Computed values

Calculations on Au2 In1 Sr1 [R-3m] with r2SCAN-L yield an electronic DOS in a window of about ±0.4 eV centered on the Fermi energy of 0.463 states/eV per atom.
With DFT-PBEsol, we obtain for Au2 Ba1 Ca1 Mg1 [I-4m2] an electronic DOS in a window of about ±0.4 eV centered on the Fermi energy of 0.626 states/eV per atom.
Calculations on Nb3 S6 Sn1 [P6322] with DFT (LDA) yield an electronic DOS in a window of about ±0.4 eV centered on the Fermi energy of 0.344 states/eV per atom.
Calculations on TaTiMn4Al2 [P4/mmm] with DFT-r2SCAN (remark: doubtful) yield an electronic DOS in a window of about ±0.4 eV centered on the Fermi energy of 0.680 states/eV per atom, an electron spin polarization in an energy window around EF of -16.78 %, a largest on-site spin moment of 3.094 μB and a mixing enthalpy with respect to Fm-3m TiMn2Al and Fm-3m TaMn2Al of -2.157 meV atom⁻¹.
Calculations on Mn1 Ni4 Pd4 [I4/mmm] with DFT-PBEsol (remark: doubtful: the average over energy may be far from the value at the Fermi level itself, and can even change the other way) yield an electronic DOS in a window of about ±0.4 eV centered on the Fermi energy of 1.337 states/eV per atom and an electron spin polarization in an energy window around EF of -19.28 %.
Calculations on In3 Mg12 Rh1 [P4/mmm] with r2SCAN+rVV10 yield an electronic DOS in a window of about ±0.4 eV centered on the Fermi energy of 0.379 states/eV per atom.
With rMS-RPBEl, we obtain for a Cr-on-Si substitution in A15 trimolybdenum silicide (substitution level 1/8) an electronic DOS in a window of about ±0.4 eV centered on the Fermi energy of 0.531 states/eV per atom, an electron spin polarization in an energy window around EF of 6.13 %, a M_tot per cell of 3.006 μB and a largest on-site spin moment of 2.481 μB.
With mBEEF, we obtain for Mo1 Pt1 Se6 Sn1 [Cm] an electronic DOS in a window of about ±0.4 eV centered on the Fermi energy of 0.421 states/eV per atom.
Calculations on Mg2Eu [P63/mmc] with DFT-PBEsol yield an electronic DOS in a window of about ±0.4 eV centered on the Fermi energy of 2.051 states/eV per atom, an electron spin polarization in an energy window around EF of 65.00 % and a largest on-site spin moment of 6.998 μB.
With MVS, we obtain for Cu1 Sb1 Yb1 [P63/mmc] (remark: doubtful) an electronic DOS in a window of about ±0.4 eV centered on the Fermi energy of 0.070 states/eV per atom.
Calculations on the neutral Ba self-interstitial in Ba2 Nb1 O6 Ti1 [Fm-3m] (cell size N_atoms = 30) with DFT-r2SCAN yield an electronic DOS in a window of about ±0.4 eV centered on the Fermi energy of 0.244 states/eV per atom.
With DFT-PBEsol, we obtain for a neutral Ti vacancy defect in Ga1 Ti3 [Pm-3n] (cell size N_atoms = 32) an electronic DOS in a window of about ±0.4 eV centered on the Fermi energy of 1.268 states/eV per atom.
Experiment gives Co2 Fe1 Si1 (L2_1 full Heusler, Fm-3m) an ordered moment of 2.6 μB (for Fe, 300 K, XMCD at L2). With TM, we obtain for Co2 Fe1 Si1 [P4/mmm] an electronic DOS in a window of about ±0.4 eV centered on the Fermi energy of 0.540 states/eV per atom, an electron spin polarization in an energy window around EF of -29.78 % and a largest on-site spin moment of 2.739 μB.
With DFT-r2SCAN, we obtain for Ca3 In12 Mg1 [P4/mmm] (remark: doubtful) an electronic DOS in a window of about ±0.4 eV centered on the Fermi energy of 0.449 states/eV per atom.
With DFT-PBEsol, we obtain for the neutral N self-interstitial in C4 Mo1 N1 Ti4 [R-3m] (cell size N_atoms = 40) an electronic DOS in a window of about ±0.4 eV centered on the Fermi energy of 0.297 states/eV per atom.
With r2SCAN+D3(BJ), we obtain for hafnium tritelluride (HfTe3) [P-1] an electronic DOS in a window of about ±0.4 eV centered on the Fermi energy of 0.278 states/eV per atom.
With DFT-PBEsol, we obtain for a Sc-on-Sr substitution in orthorhombic SrCuO2 (substitution level 1/8) an electronic DOS in a window of about ±0.4 eV centered on the Fermi energy of 0.220 states/eV per atom.
Calculations on PtPd2Ag3 [P-3m1] with DFT-PBEsol yield an electronic DOS in a window of about ±0.4 eV centered on the Fermi energy of 0.674 states/eV per atom.
Calculations on rock-salt titanium nitride [Fm-3m] with HSE12s yield an electronic DOS in a window of about ±0.4 eV centered on the Fermi energy of 0.323 states/eV per atom.
With optB88-vdW, we obtain for a neutral Sn vacancy in Mg3Ir2RhSn3 [P-62m] (27-atom cell) an electronic DOS in a window of about ±0.4 eV centered on the Fermi energy of 0.482 states/eV per atom.
With EV93, we obtain for a Cd-on-Al substitution (site 4 of 5) in Ag1 Al7 Ca2 [C222] (substitution level 1/21) an electronic DOS in a window of about ±0.4 eV centered on the Fermi energy of 0.279 states/eV per atom.
With DFT-PBEsol, we obtain for a Sn-on-Al substitution in Al2 Sc9 Zr1 [P4/mmm] (substitution level 1/4) an electronic DOS in a window of about ±0.4 eV centered on the Fermi energy of 1.313 states/eV per atom.
With vdW-DF3-opt2, we obtain for Ag1 Ca1 Si2 Zn1 [I-4m2] an electronic DOS in a window of about ±0.4 eV centered on the Fermi energy of 0.204 states/eV per atom.
With DFT-PBEsol, we obtain for Li substituting for Nb (5-fold site) in γ-Nb4N3 [I4/mmm] (1 in 20) an electronic DOS in a window of about ±0.4 eV centered on the Fermi energy of 0.417 states/eV per atom.